DFT results

Task: estimate the PBEsol result for CsRbCa$_2$Sb$_2$ in P4mm, #99 (remark: doubtful).
Answer: hole mass (harmonic mean over directions) 0.942 m_e

Q: What does vdW-DF-C09 give for Sr$_2$LaRu$_3$O$_9$ in P$\bar{3}$m1, #164 (remark: doubtful: it includes the strain energy of another functional's geometry)?
A: The formation energy is -2.28 eV/atom.

Q: What does r2SCAN+D3(BJ)-ATM give for Ba3SrSSe3 in Pmmm?
A: The mean electronic relative permittivity is 4.687 and the long-wavelength refractive index (mean over directions) is 2.165.

Task: estimate the r2SCAN result for Hf4NbVC6 in C2/m.
Answer: volume 11.7 Å³/atom

Q: What does MACE-MPA-0 (machine-learned potential) give for La2ZrInO in P4/mmm?
A: The shear modulus (Hill average) is 30.78 GPa, the Young's modulus (Hill average) is 81.30 GPa, the elastic constant C11 is 119.0 GPa, the elastic constant C12 is 31.64 GPa, the elastic constant C13 is 65.72 GPa and the elastic constant C33 is 131.2 GPa.

Q: What does rVV10 give for trigonal HfZrTiS6 in P3m1 (uniaxially strained by -1.5% along [11-20])?
A: The energy relative to the unstrained cell is 2.004 meV/atom and the uniaxial stress, positive in tension is -1.983 GPa.

Task: estimate the PBEsol result for InAu$_2$AsS$_4$ in P1, #1.
Answer: static dielectric constant 13.7

Task: estimate the HSE06 result for M-fergusonite LuNbO$_4$ ((001)-plane biaxial strain: +2%, cell clamped out of plane).
Answer: calculated smallest direct gap 5.407 eV, energy relative to the unstrained cell 9.071 meV/atom and mean in-plane stress, positive in tension 5.683 GPa

Task: estimate the r2SCAN result for NaMg2AlS4 in I-42m (-2.4% biaxial strain in the (100) plane).
Answer: static dielectric constant 6.3

Task: estimate the r2SCAN result for Hf$_2$N$_2$Se in Immm, #71.
Answer: lattice constant a 3.564 Å, lattice constant b 4.107 Å, lattice constant c 11.85 Å, density 8.886 g/cm³ and mean distance to the nearest neighbour 2.249 Å

Task: estimate the PET-OMat-S (machine-learned potential) result for Na$_2$Be$_2$PAs in P$\bar{6}$m2, #187.
Answer: volume 18.2 Å³/atom

Task: estimate the PBEsol result for Al$_2$BP$_2$As in I$\bar{4}$m2, #119 (uniaxial [100] strain of +2%).
Answer: energy relative to the unstrained cell 3.166 meV/atom and uniaxial stress, positive in tension 2.804 GPa

Q: What does HSE12s give for BaSrSnGe in Amm2, #38?
A: The calculated band gap is 0.00 eV.

Q: What does HSE06 give for NaCaLuH$_6$ in P$\bar{6}$, #174 (under 2.5 GPa pressure)?
A: The lattice constant a is 5.671 Å, the lattice constant c is 3.362 Å, the density is 4.328 g/cm³, the mean distance to the nearest neighbour is 2.167 Å, the shortest distance from Na to its first shell of neighbours is 2.186 Å and the longest distance from Na to its first shell of neighbours is 2.186 Å.

Q: What does HSE06 give for NbRhIr$_2$ in P4/mmm, #123?
A: The elastic Debye temperature is 488.2 K.

Q: What does vdW-DF-cx give for VAu$_2$ in Immm, #71 (remark: not the ground state; doubtful: it relaxed to a cell whose proportions differ from the given one's by over 8%)?
A: The density of states within about 0.2 eV of the Fermi level is 1.196 states/eV per atom, the mean Fermi velocity is 2.105 10⁵ m/s, the spin polarisation near the Fermi level is 75.15 % and the largest spin moment on one atom is 1.740 μB.

Q: What does LDA give for BaZrO$_3$ in I4/mcm, #140?
A: The volume is 14.3 Å³/atom.
In experiments on BaZrO3 (Pm-3m), the volume is 14.73 Å³/atom (diffraction).

Q: What does LAK give for AgHgSbO4 in I-4?
A: The calculated band gap is 0.00 eV.

Q: What does HSE06 give for BaY in P6$_3$/mmc, #194 (remark: doubtful)?
A: The mean Fermi velocity is 2.356 10⁵ m/s.

Q: What does PBEsol give for VNb$_3$CN$_3$ in P3m1, #156?
A: The phonon-limited resistivity at 300 K is 25.2 μΩ cm.

Task: estimate the HSE06 result for Na$_2$LiSbS$_4$ in P$\bar{4}$2m, #111.
Answer: volume 37.2 Å³/atom

Task: estimate the HSE06 result for Sr$_2$PdPtAg$_2$Ge$_4$ in C222, #21.
Answer: calculated band gap 0.00 eV

Q: What does r2SCAN give for Sb$_3$AsNb$_4$O$_{16}$ in P1, #1?
A: The lowest optical phonon at the zone centre (negative if imaginary) is 64.54 cm⁻¹, the mean electronic relative permittivity is 5.130 and the long-wavelength refractive index (mean over directions) is 2.265.

Q: What does HSE06 give for K$_2$Pd$_3$Te$_4$ in Fmmm, #69?
A: The calculated band gap is 0.83 eV.

Q: What does r2SCAN give for Na$_2$AgAuSe$_2$ in P$\bar{6}$m2, #187 (remark: without LO-TO splitting)?
A: The highest zone-center phonon frequency is 185 cm-1.

Task: estimate the r2SCAN+SOC result for CsZnGaF$_6$ in P312, #149.
Answer: formation energy -2.88 eV/atom

Task: estimate the r2SCAN result for Zr$_2$SiSb$_3$ in P$\bar{4}$m2, #115.
Answer: resistivity times mean free path, ρλ (along c) 100.4 10⁻¹⁶ Ω m²

Q: What does HSE06 give for Hg$_2$Zn in P$\bar{3}$m1, #164?
A: The volume is 21.6 Å³/atom.

Q: What does r2SCAN+D3(BJ) give for YGeTe$_3$ in P$\bar{3}$1m, #162?
A: The volume is 33.7 Å³/atom.

Task: estimate the LDA result for CdB$_2$GeO$_6$ in R$\bar{3}$, #148.
Answer: elastic Debye temperature 597.6 K

Q: What does PBEsol give for CsH$_2$SI in Pmma, #51 (keeping the RbH$_2$SI lattice) (remark: without LO-TO splitting)?
A: The highest zone-center phonon frequency is 2340 cm-1.

Task: estimate the PBEsol result for CdIn$_2$S$_2$Se$_2$ in C2, #5 (remark: doubtful).
Answer: static dielectric constant 10.6